Calculated properties

With r2SCAN meta-GGA, we obtain for RuNi [P4/mmm] (on the lattice of RuIr) (remark: doubtful; without LO-TO splitting) an ω_max(Γ) of 150 cm^-1.
Calculations on a sheet of PtAsF (+3% uniaxial strain in its plane, at right angles to a shortest lattice vector, other dimensions held) with PET-OMat-S (machine-learned potential) (remark: without LO-TO splitting) yield an ω_max(Γ) of 310 cm^-1.
With DFT (PBE), we obtain for GeSc2SeTe3 [No. 44] ((001) in-plane biaxial strain of -2.4%) a longest Se bond length in the first coordination shell of 2.840 Å and a lattice strain perpendicular to the (001) planes of 1.613 %.
With r2SCAN meta-GGA, we obtain for CuPt-ordered GaAlAs2 (pressurized to 2 GPa) a wavenumber of the lowest-lying optical phonon at the Brillouin zone centre (negative if imaginary) of 64.82 cm^-1.
Calculations on zinc blende CdS ((001) in-plane biaxial strain of -3%) with DFT (PBEsol) yield a calculated energy gap of 0.94 eV. In the lab, unstrained CdS (sphalerite, F-43m) shows a band gap of 2.4 eV.
With DFT (PBEsol), we obtain for ferroelectric LiNbO3 [R3c] a volume per atom of 10.6 Å³ per atom. In experiments on it, the volume is 10.63 Å³/atom (293 K, diffraction).
Calculations on Mg3CdZn2O6 [No. 8] ((001) in-plane biaxial strain of +1%) with DFT (PBEsol) yield a volume per atom of 12.8 Å³ per atom.
With DFT (PBE), we obtain for rock salt ZrC [No. 225] a bulk modulus B0 of 223 GPa. In the lab, it shows a bulk modulus of 223 GPa (cubic, 293 K, polycrystal average from single-crystal data).
Calculations on FeNi2Ge [P4/mmm] (-2% biaxial strain in the (001) plane) with DFT (PBE) (remark: not the ground state) yield a magnetic moment per atom of 0.60 Bohr magnetons per atom.
Calculations on WTaSe3Te [No. 156] ((0001) in-plane biaxial strain of +2.4%) with rev-vdW-DF2 yield a lattice constant a of 3.516 Å, a c of 13.05 Å, a D_calc of 8.669 g cm⁻³, a mean nearest-neighbour distance of 2.627 Å, a minimum distance from Se to its nearest neighbors of 2.576 Å and a longest Se bond length in the first coordination shell of 2.621 Å.
With rev-vdW-DF2, we obtain for MoRu3 [No. 187] (uniaxial [11-20] strain of -1.5%) a N(E) within ~0.2 eV of EF of 0.957 states/eV per atom and a mean carrier speed at the Fermi energy of 4.781 10⁵ m/s.
Calculations on Cs2PdF6 [Fm-3m] (+2% uniaxial strain along [111], other dimensions held) with WC (remark: doubtful) yield a hole effective mass mh* harmonically averaged over directions of 4.399 m0.
With DFT (PBE), we obtain for Li2HfO3 [C2/c] a volume per atom of 10.2 Å³ per atom.
Calculations on Hf3Ti2O10 [I4/mmm] with rSCAN yield an E_form of -3.53 eV atom⁻¹.
With PBE0@PBE, we obtain for CdZnTe2 [No. 115] a calculated energy gap of 2.40 eV.
Calculations on Na3Sb [No. 25] (uniaxial [010] strain of +0.8%) with r2SCAN meta-GGA yield a longest Na bond length in the first coordination shell of 3.744 Å and an average strain perpendicular to the loading direction of -0.141 %.
Calculations on ScGaO3 [No. 12] with DFT (PBE) yield a D_calc of 4.738 g cm⁻³, a mean nearest-neighbour distance of 1.971 Å, a lattice constant a of 11.19 Å, a b-axis length of 3.113 Å, a c of 6.789 Å and a ∠(a, c) of the conventional cell of 105.4 °.
With DFT (PBE), we obtain for Mg3CdZn2Te6 [Pm] an E_form of -0.65 eV atom⁻¹.
Calculations on TaTiS2Se2 [No. 187] with PBE+D3(BJ) yield a D_calc of 6.275 g cm⁻³, a mean nearest-neighbour distance of 2.511 Å, a lattice constant a of 3.362 Å, a c of 12.19 Å and an average Ti-site bond length (6 nearest neighbors) of 2.539 Å.
Calculations on CoNiGeSi [No. 26] with DFT (PBEsol) yield a lattice constant a of 3.233 Å, a b-axis length of 5.791 Å, a c of 5.239 Å, a D_calc of 7.392 g cm⁻³, a mean nearest-neighbour distance of 2.281 Å and a minimum distance from Ge to its nearest neighbors of 2.314 Å.
With DFT (PBE), we obtain for WSe3 [P4/nmm] an elastic stiffness coefficient c11 of 65.32 GPa, an elastic stiffness coefficient c12 of 40.18 GPa, an elastic stiffness coefficient c13 of 1.14 GPa, an elastic stiffness coefficient c33 of 2.51 GPa and an elastic stiffness coefficient c44 of -0.84 GPa.
Calculations on CaSnO3 [No. 160] (pressurized to 16 GPa) with DFT-LDA yield a volume per atom of 11.8 Å³ per atom. In experiments on CaSnO3 (Pm-3m) at ambient pressure, the volume is 10.97 Å³/atom (diffraction).
Calculations on CdZn5Te6 [C222] with MACE-MPA-0 (machine-learned potential) yield a bulk modulus B0 of 52 GPa.
Calculations on Y2GeSiO7 [No. 8] (+1.5% biaxial strain in (010), no Poisson relaxation) with DFT (PBEsol) yield a calculated Eg (direct) of 4.170 eV.
With rev-vdW-DF2, we obtain for Ge2InSbTe5 [No. 164] ((0001) in-plane biaxial strain of +0.8%) a volume per atom of 30.1 Å³ per atom.
With SevenNet-0 (machine-learned potential), we obtain for Ta6O13 [C2/m] (+2.4% biaxial strain in the (001) plane) an energy relative to the unstrained structure of 10.64 meV/atom and a mean biaxial stress (tension positive) of 6.022 GPa.
With DFT (PBE), we obtain for ZrTi6N7 [No. 166] an E_form of -1.72 eV atom⁻¹.
With r²SCAN+rVV10, we obtain for rock salt LaTe ((110) in-plane biaxial strain of +0.75%) a N(E) within ~0.2 eV of EF of 0.688 states/eV per atom and a mean carrier speed at the Fermi energy of 6.543 10⁵ m/s.
With DFT-LDA, we obtain for YScIn2N4 [C2] a calculated energy gap of 0.70 eV.
With DFT (PBE), we obtain for MgZr2O5 [No. 63] a D_calc of 4.331 g cm⁻³, a mean nearest-neighbour distance of 2.037 Å, a lattice constant a of 3.998 Å, a b-axis length of 10.44 Å, a c of 10.54 Å and an average Zr-site bond length (6 nearest neighbors) of 2.120 Å.
Calculations on K2NaAlF6 [No. 225] ((110) in-plane biaxial strain of +2%) with revPBE+D3(BJ) yield a volume per atom of 14.2 Å³ per atom. In experiments on unstrained K2NaAlF6 (Fm-3m), the volume is 13.36 Å³/atom (diffraction).
With mBJ, we obtain for LuNbO4 [No. 65] an average electron effective mass of 1.07 m0.